Calculated properties

At the PET-OMAD-S (machine-learned potential) level, GeSi7 (R3m, No. 160) shows a bulk modulus of 85 GPa.
At the RPBE level, TiMoC (R3m, No. 160) shows a density of states within about 0.2 eV of the Fermi level of 0.743 states/eV per atom and a mean Fermi velocity of 2.526 10⁵ m/s.
According to LDA, CsRb3F4 (Pm-3m, No. 221) has a shear modulus (Hill average) of 15.03 GPa, a Young's modulus (Hill average) of 39.66 GPa, a highest zone-centre vibration of the computed cell of 212.8 cm⁻¹, an energy of mixing from CsF and RbF in the Fm-3m structure of 14.32 meV/atom, a Poisson's ratio (Hill average) of 0.320 and a longitudinal speed of sound in a polycrystal of 3.557 km/s.
At the PBEsol level, TaTiC2 (P4/mmm) shows a transverse speed of sound in a polycrystal of 4.631 km/s and an elastic Debye temperature of 696.8 K.
According to LDA, IrRhPt2 (P3m1, No. 156) (lattice parameters set to IrRhAl2 values) has a density of states within about 0.2 eV of the Fermi level of 1.415 states/eV per atom and a mean Fermi velocity of 3.294 10⁵ m/s.
According to LDA, NbIr (P4/mmm) has an elastic Debye temperature of 373.2 K.
According to PBEsol, antifluorite Li2S has a bulk modulus of 43 GPa. When it is measured, the bulk modulus is 52 GPa.
According to PBE, diamond (C) ((001) in-plane biaxial strain of -0.8%) has a volume of 6 Å³/atom. In experiments on unstrained C (Fd-3m), the volume is 5.67 Å³/atom (303 K, diffraction).
According to PBEsol, rhombohedral Bi (R-3m) (at 2 GPa) has a change in volume of -4.412 %.
At the AM05 level, TaWMoRu (F-43m, No. 216) shows a volume of 15 Å³/atom.
At the LDA level, cubic ZrOS shows a computed smallest direct gap of 3.001 eV.
According to PBEsol, Na2HgO2 (I4/mmm, No. 139) (at 7.5 gigapascals) (remark: without LO-TO splitting) has a top optical phonon of 657 cm-1.
According to AM05, Mo (at 5 gigapascals) has a volume of 15 Å³/atom. Experimentally, Mo (Im-3m) at ambient pressure has a volume of 15.57 Å³/atom (diffraction).
At the PBEsol level, gamma TiAl (remark: without LO-TO splitting) shows a top optical phonon of 310 cm-1.
According to LDA, In2AlAs3 (P-3m1, No. 164) has a computed band gap of 0.0 eV.
At the WC level, fluorite CdF2 (Fm-3m) (at 2.5 GPa) shows a volume of 13 Å³/atom. Experimentally, CdF2 (Fm-3m) at ambient pressure has a volume of 13.03 Å³/atom (diffraction).